First-principles data

- SrCr2O5 in C2/m: PBE+U net magnetic moment 0.50 μB/atom
- Sr2RuNbO6 in I4/m: PBEsol net magnetic moment 0.10 μB/atom
- zinc-blende GaSb in F-43m, -0.8% uniaxial strain along [001]: PBE calculated band gap 0.00 eV; vs observed: unstrained GaSb (zinc blende, F-43m): band gap 0.72 eV (300 K, optical absorption)
- 10H-SiC in P3m1: HSE06@PBE calculated band gap 2.94 eV; vs observed: SiC (phase not stated): band gap 3.3 eV
- B4SbAs3 in P-43m: PW91 calculated smallest direct gap 1.198 eV
- TiS2 in P6_3/mmc, under uniaxial strain of -0.5% in the [0001] direction: GFN1-xTB (tight binding) (remark: doubtful: it relaxed to a cell whose proportions differ from the given one's by over 8%) energy relative to the unstrained cell 0.119 meV/atom, uniaxial stress, positive in tension -0.457 GPa
- WGa2B2 in Imm2, biaxially strained by -0.8% in the (100) plane: PBE energy relative to the unstrained cell 1.814 meV/atom, mean in-plane stress, positive in tension -2.785 GPa
- V3Ir5C2 in P4/mbm: PBE volume 12.7 Å³/atom
- LiNbO3-type LiTaO3, under uniaxial strain of -0.5% in the [11-20] direction: PBEsol lattice constant c 13.80 Å, density 7.465 g/cm³, mean distance to the nearest neighbour 1.942 Å, shortest distance from O to its first shell of neighbours 1.920 Å, longest distance from O to its first shell of neighbours 2.286 Å, mean transverse strain 0.103 %; vs observed: unstrained LiTaO3 (R3c): a = 5.152, c = 13.778 Å (stoichiometric composition); unstrained LiTaO3 (trigonal, R3c): density 7.451 g/cm³ (293 K)
- TaOS in Pmn2_1: PBEsol volume 15.3 Å³/atom
- MoReS2Te2 in P3m1: PBE+D3(BJ) density of states within about 0.4 eV of the Fermi level 0.453 states/eV per atom
- MnSnTi2O6 in R3, keeping the MnCoTi2O6 lattice: PBEsol mean distance to the nearest neighbour 1.903 Å, mean distance from the Sn site to its 6 nearest neighbours 2.376 Å
- CaSnO2Se in Amm2: CHGNet 0.3.0 (machine-learned potential) lowest optical phonon at the zone centre (negative if imaginary) -172.7 cm⁻¹
- Pt3Pd2Ni3Si4 in Pm, under uniaxial strain of +1.5% in the [001] direction: PBE volume 13.6 Å³/atom
- ordered MoSe1.25Te0.75 in Pm, biaxially strained by -1% in the (001) plane: PBE+D3(BJ) (remark: doubtful) static dielectric constant 16.7
- In2GaAs3 in P6_3mc, biaxially strained by +0.5% in the (0001) plane: PBE strain normal to the (0001) plane -0.221 %